DFT results

[PET-OMat-S (machine-learned potential)] InPSTe2 (Imm2, No. 44), at 0.5 gigapascals: atomic volume = 28 A^3/atom
[MACE-MPA-0 (machine-learned potential)] MoC (F-43m, No. 216): atomic volume = 13 A^3/atom
[WC] 1T-PdSe2 (P-3m1, No. 164), [1-100] axis strained uniaxially by +2%: atomic volume = 20 A^3/atom; vs experiment: unstrained PdSe2 (Pbca): volume 21.20 Å³/atom (diffraction)
[LDA] CTe2 (Cmce, No. 64), at 0.5 gigapascals: atomic volume = 26 A^3/atom
[PBEsol] Cr2NiAu (P4/mmm, No. 123), [110] axis strained uniaxially by +2.4%: atomic volume = 13 A^3/atom
[HSE06+D3] TeAsI (P21/m): atomic volume = 33 A^3/atom
[r2SCAN] BaCaCdSb2 (Cmc21, No. 36): atomic volume = 34 A^3/atom
[HSE03] half-Heusler MnPtSn: atomic volume = 20 A^3/atom; vs experiment: volume 20.47 Å³/atom (diffraction)
[r2SCAN] BaCo2Si (P63/mmc, No. 194), -2.4% isotropic strain within the (0001) plane (remark: doubtful): atomic volume = 20 A^3/atom
[PBEsol] FePt (Pm-3m, No. 221) (remark: not the ground state): atomic volume = 14 A^3/atom; vs experiment: FePt (P4/mmm): volume 13.80 Å³/atom (diffraction)
[LAK] Ru3Co2Al5 (R-3m, No. 166), at 3 gigapascals: atomic volume = 13 A^3/atom
[SOGGA] Sn3Si (Imm2, No. 44): atomic volume = 30 A^3/atom
[SG4] TaRu (P4/mmm), -0.75% uniaxial strain along [001]: atomic volume = 15 A^3/atom; vs experiment: unstrained TaRu (P4/mmm): volume 15.37 Å³/atom (diffraction)
[r2SCAN] FePd2Al3 (P4/mmm, No. 123): atomic volume = 13 A^3/atom
[HSE06] CsRb2MnO4 (I-42m, No. 121), at 0.5 gigapascals: atomic volume = 22 A^3/atom
[PBEsol] Hf2Mn3Fe (R-3m, No. 166): atomic volume = 14 A^3/atom